Simulation summary

Crystal; Space group; System; Method; Calculated band gap Eg [eV]; observed
rock-salt GdAs; -; -; LAK; 0.00; -
ThOSe; P4/nmm, tetragonal; -; r2SCAN+rVV10, corrected for spin-orbit coupling; 0.96; band gap = 1.65 eV (single crystal, single-crystal optical absorption)
zinc-blende CdSe; F-43m; -; rev-vdW-DF2; 0.38; band gap = 1.7 eV (zincblende, 300 K)
sillenite-type Bi12TiO20; -; on the r2SCAN structure; HSE06; 3.53; band gap = 3.1 eV (optical absorption edge)
Na2In2SiS6; Cc, monoclinic; on the r2SCAN structure; PBE0; 4.16; band gap = 3.27 eV (monoclinic)
Bi6Cu3S10I; Pnma, orthorhombic; -; HSEsol; 1.37; -
CsTa3O6(SeO3)2; P-3m1; on the r2SCAN structure; HSE06 with spin-orbit coupling; 4.10; -
SrMgSnSe4; Fdd2; on the r2SCAN+rVV10 structure; r2SCAN0; 3.80; SrMgSnSe4 (orthorhombic): band gap = 1.8 eV
half-Heusler TiCoSb; F-43m; -; HSE06; 1.44; -
CsGeB3O7; Pna2_1, orthorhombic; on the r2SCAN structure; G₀W₀@r2SCAN, plus r2SCAN's shift by spin-orbit coupling; 8.32; band gap = 5.76 eV
NiSO4; Cmcm, orthorhombic; -; r2SCAN0; 6.94; -
LiGaSe2; Pna21; -; rev-vdW-DF2; 2.00; band gap = 3.3 eV (powder, diffuse reflectance)
CeRhAs; Pnma, orthorhombic; -; AM05; 0.00; -
trigonal Se; -; -; PBE+D3; 0.47; band gap = 1.79 eV (hexagonal (grey, metallic), 300 K)
CsGdCdSe3; Cmcm; -; r2SCAN+D4; 2.53; band gap = 2.54 eV (single crystal, (001) face)
KEuPSe4; P2_1/m, monoclinic; -; HSE06+D3; 1.85; optical gap = 1.88 eV (at an unstated temperature)